[HSE06@PBE] lead selenide, (110) surface slab, about 9 Å thick, with Ge for the outermost Pb: ionization potential = 5.54 eV
[r2SCAN+rVV10] Ni2TlS2, (101) film, about 7 Å thick, with O for the outermost S: near-Fermi-level density of states (DOS, window half-width ≈ 0.2 eV) = 0.606 states/eV per atom, spin polarisation in the vicinity of the Fermi level = -20.34 %, maximum local spin moment = 1.055 μ_B
[MACE-MPA-0+D3(BJ) (machine-learned potential)] Li2NbO6Ta (11-20) surface in R-3, 7.8 Å film: surface formation energy = 1.46 J/m²
[HSE06@PBE] GeO2 in C2221, (110) surface, 13.2 Å film: calculated VBM–CBM gap = 2.39 eV [expt.: bulk GeO2 (rutile, P42/mnm): band gap = 4.68 eV (10 K, optical absorption)]
[DFT-PBEsol] CN5Ta4W2 in Pm, S_N (site 5 of 5), 1 in 10: substitutional energy = 2.86 eV
[vdW-DF-C09] γ''-NbNi3 (100) surface in I4/mmm, 5.4 Å film: workfunction = 4.27 eV
[RPBE] In2PSb in P3m1, Te_Sb, under +0.5% of biaxial strain in the (0001) plane, 1 in 9 (remark: doubtful: it includes the strain energy of another functional's geometry): substitutional energy = -0.03 eV
[r2SCAN+D3(BJ)-ATM] GaIn5N6 in Pmm2, neutral N_i, 24-atom cell (remark: doubtful: the moment doesn't fit the electron count, so bands are partly filled on this k-mesh): total magnetization of the cell = 1.547 μ_B, maximum local spin moment = 0.304 μ_B
[PBE+D3] corundum-type In2O3 in R-3c, (0001) surface, 9.8 Å film: ionization potential = 6.42 eV [expt.: In2O3 (Ia-3): ionisation energy = 8.15 eV]
[DFT-PBE] B2NP in P4/mmm: calculated VBM–CBM gap = 0.00 eV
[DFT-PBE] TaGe2Sb in R3m, (11-20) surface, 5.5 Å film: workfunction = 4.30 eV
[SevenNet-0 (machine-learned potential)] rhenium (0001) surface in P6_3/mmc, 15.7 Å film: surface formation energy = 2.18 J/m²
[r2SCAN+D3(BJ)] BaGe3 in P63/mmc (remark: doubtful: it includes the strain energy of another functional's geometry): heat of formation = -0.40 eV atom⁻¹
[HSEsol] SiO2 in P6322, neutral Cu interstitial, 36-atom cell (remark: doubtful): calculated max. energy gap near E_F = 1.868 eV [expt.: undoped SiO2 (phase not stated): band gap = 9.0 eV (indirect)]
[DFT-PBEsol] Al2Os in I4/mmm, Hg_Al, under -1.6% of biaxial strain in the (001) plane, 1 in 32 (remark: doubtful): total magnetization of the cell = 0.003 μ_B, maximum local spin moment = 0.000 μ_B
[DFT-PBEsol] Cd2GeO6Si in R3, Bi_Si, 1 in 4: substitutional energy = 6.31 eV
[PBE+D3(BJ)] SSeW in R3m, free-standing 2D crystal, 2 layers: cleavage energy = 0.63 J/m²
[DFT-PBE] AlIn2N4Sc in P-42m, Cd_In, 25% Cd: unit-cell edge length a = 4.856 Å, c-axis length = 4.833 Å, average distance from the dopant site to its 4 nearest neighbors = 2.242 Å, volume change per atom = 0.571 %
[PBE0@PBE] Cd2ZnSTe2 in Imm2, (010) surface, 8.6 Å film: electron affinity χ = 3.40 eV
[DFT-PBEsol] C5Si6Sn in P31m (remark: doubtful): mean high-frequency relative permittivity = 13.98, orientationally averaged refractive index in the long-wavelength limit = 3.739
[DFT-PBEsol] AlInO3 in R3c: lowest optical-branch frequency at the BZ center (negative for an imaginary mode) = 145.8 cm-1
[DFT-r2SCAN] NiCu, (11-20) film, about 7 Å thick ({110} on the underlying cubic axes), with Ru for the outermost Cu: near-Fermi-level density of states (DOS, window half-width ≈ 0.2 eV) = 0.876 states/eV per atom, spin polarisation in the vicinity of the Fermi level = -70.35 %, maximum local spin moment = 2.088 μ_B
[DFT-PBEsol] CHfMoN in P3m1: atomic volume = 11.0 Å³ per atom
[DFT (LDA)] PdZn in R-3m, neutral Zn_Pd, 32-atom cell, Pd-rich (remark: doubtful): formation energy = 1.31 eV
[DFT-PBEsol] CdGeBrCl5, sheet: mean nearest-neighbor separation = 2.372 Å, thickness between the outermost atoms = 2.893 Å, unit-cell edge length a = 6.337 Å, unit-cell parameter b = 6.394 Å, average bond length from Br to its 2 closest atoms = 2.593 Å, average bond length from Cl to its 2 closest atoms = 2.466 Å
[DFT-PBE] iron monoaluminide in Pm-3m: unit-cell edge length a = 2.883 Å, ρ = 5.741 g/cc, mean nearest-neighbor separation = 2.497 Å, shortest interatomic distance d_min = 2.497 Å [expt.: a = 2.908 Å (CsCl type, powder diffraction), density = 5.56 g/cm³]
[DFT-PBEsol] Al3InO8Zn2 in P1, neutral V_Al (site 3 of 3), 28-atom cell: total magnetization of the cell = 2.999 μ_B, maximum local spin moment = 0.447 μ_B
[DFT-PBE] YSc2N3 in P-3m1, neutral N interstitial, 24-atom cell: near-Fermi-level density of states (DOS, window half-width ≈ 0.4 eV) = 0.138 states/eV per atom
[DFT (LDA)] CN2Nb3 (100) surface in C2/m, 14.1 Å film (remark: doubtful: it includes the strain energy of another functional's geometry): surface formation energy = 3.36 J/m²
[PET-MAD-S 1.6 (machine-learned potential)] WMoSi4 in Cmmm: heat of formation = -0.39 eV atom⁻¹
[DFT-PBEsol] Al2AsSb in Pmm2: heat of formation = -0.25 eV atom⁻¹
[PBE+D3(BJ)] scandium chloride in R-3, free-standing 2D crystal, 2 layers (remark: doubtful): m_h* (harmonic average over directions) = 1.115 m_e